First-principles data

We ran PET-OMat-S (machine-learned potential) on Ga₇P₄As₃ (R3m) and found that its average volume per atom is 22 Å³ per atom.
We ran HSE12s on SrCu4Sb2 (R-3m) and found that its average volume per atom is 20 Å³ per atom.
When CoIrPt4 (C2/m) is calculated with HISS (remark: doubtful), the average volume per atom is 15 Å³ per atom.
When HfTi₂Te₆ (P-31m) (-1% equibiaxial strain in (0001)) is calculated with r2SCAN+D3(BJ), the average volume per atom is 28 Å³ per atom.
When ScCu4Ga (F-43m) is calculated with MS2, the average volume per atom is 13 Å³ per atom.
We ran GGA-PBEsol on PtNiCuRu (Pmmm) and found that its average volume per atom is 13 Å³ per atom.
When BiSI (P3m1) is calculated with HSE06+D3, the average volume per atom is 33 Å³ per atom. Measurements on BiSI (Pnma) find a volume of 29.62 Å³/atom (diffraction).
When ZrTi₄VN₆ (R3) is calculated with HISS, the average volume per atom is 10 Å³ per atom.
We ran HSE on SrHg₂Sn₂ (I4/mmm) and found that its average volume per atom is 29 Å³ per atom.
We ran r2SCAN+SOC on V₂IrC (R-3m) and found that its average volume per atom is 11 Å³ per atom.
When RbKNa4H6 (C2/m) is calculated with GGA-PBEsol, the average volume per atom is 18 Å³ per atom.
We ran HSE on Rb₂NaZnF₆ (Fm-3m) and found that its average volume per atom is 15 Å³ per atom.
When V₃IrPt₂ (C2/m) is calculated with GGA-PBEsol, the average volume per atom is 14 Å³ per atom.
When Si7C (Pmm2) (-1.6% uniaxial strain along [100]) is calculated with GFN1-xTB (tight binding), the average volume per atom is 19 Å³ per atom.
We ran r2SCAN+rVV10 on Sc₄In₃N₇ (R3m) and found that its average volume per atom is 12 Å³ per atom.
When CaZn2GaAl (Imm2) is calculated with MACE-MPA-0 (machine-learned potential), the average volume per atom is 19 Å³ per atom.
When NbVAl (Imma) is calculated with r²SCAN, the average volume per atom is 16 Å³ per atom.
When Pb₂SnZnTe₄ (Pm) is calculated with optB88-vdW, the average volume per atom is 38 Å³ per atom.
We ran HSE12s on SrInN (P4/nmm) and found that its average volume per atom is 21 Å³ per atom.
When Hf₂NbSi (P4/mmm) is calculated with HISS, the average volume per atom is 19 Å³ per atom.
We ran SevenNet-l3i5 (machine-learned potential) on RbSrCO₃F (P-6m2) and found that its average volume per atom is 17 Å³ per atom. In experiments on it, the volume is 16.65 Å³/atom (293 K, diffraction).
We ran GGA-PBEsol on ZnSiPSb (Cc) and found that its average volume per atom is 22 Å³ per atom.
We ran LDA on NbAgNi₄ (F-43m) and found that its average volume per atom is 12 Å³ per atom.
When IrGa₂ (Fm-3m) is calculated with PET-OMAD-S (machine-learned potential), the average volume per atom is 17 Å³ per atom. In experiments on IrGa2 (Cmcm), the volume is 15.32 Å³/atom (diffraction).